formula & symmetry & case & method & remark & result & measured \\
\hline
TmHg & Pm-3m & - & PBE & - & length of lattice vector a 3.750 Å; density 11.64 g/cc; mean NN distance 3.247 Å & a = 3.632 Å (CsCl type, 298 K) \\
FeCoPt & No. 12 & +3% (100) biaxial strain, out-of-plane dimension fixed & PBEsol & - & magnetic moment per atom 1.63 μB/atom & - \\
Si2GeSn & P3m1 & -1.5% uniaxial strain along [11-20] & LDA & - & density of states N(E) averaged over approximately EF ± 0.2 eV 0.082 states/eV per atom; elastic strain energy 1.817 meV/atom; stress along the uniaxial loading direction (positive for tension) -1.579 GPa & - \\
Ba2ZrSnO6 & No. 225 & - & SevenNet-l3i5 (machine-learned potential) & - & volume per atom 15.0 Å^3/atom & - \\
ordered Hf0.25Zr0.25Ti0.5O2 & No. 35 & +1% uniaxial strain parallel to [100] & PBEsol & - & hole conductivity effective mass (directional harmonic mean) 2.621 m_e; elastic strain energy 1.360 meV/atom; stress along the uniaxial loading direction (positive for tension) 3.748 GPa & - \\
MgSiPAs & No. 160 & - & PBEsol & - & volume per atom 22.2 Å^3/atom & - \\
TaVO5 & No. 6 & - & PBE+U & - & volume per atom 13.0 Å^3/atom & TaVO5 (Pnma): volume 16.19 Å³/atom (diffraction) \\
Li2Cr3SbO8 & No. 166 & - & r2SCAN & - & magnetic moment per atom 0.00 μB/atom & - \\
GeSiCSn & P3m1 & - & rev-vdW-DF2 & - & density of states N(E) averaged over approximately EF ± 0.4 eV 0.301 states/eV per atom & - \\
Mn2AsBr & No. 156 & - & PET-OMat-S (machine-learned potential) & doubtful: it includes the strain energy of another functional's geometry & formation energy from the elements -0.02 eV atom⁻¹ & - \\
KLaHf2O6 & P4/mmm & - & PBEsol+D3(BJ)-ATM & doubtful & hole conductivity effective mass (directional harmonic mean) 1.591 m_e & - \\
ordered MgGe0.5Si0.5O3 & No. 146 & - & PBEsol & - & electron band mass 0.40 m_e & - \\
Cd2AsI & No. 156 & - & AM05 & - & formation energy from the elements -0.24 eV atom⁻¹ & - \\
Ga5AlN6 & P3m1 & +1.6% biaxial strain in the (0001) plane & LDA & - & calculated lowest direct band-gap energy E_dir 2.168 eV & - \\
Fe2CoPd2Ni3 & No. 12 & biaxial ε∥ = +0.8%, (010) plane & PBEsol & - & magnetic moment per atom 1.26 μB/atom & - \\
Na4ZrCO6 & No. 5 & +3% (010) biaxial strain, out-of-plane dimension fixed & LDA & - & electron band mass 0.58 m_e & - \\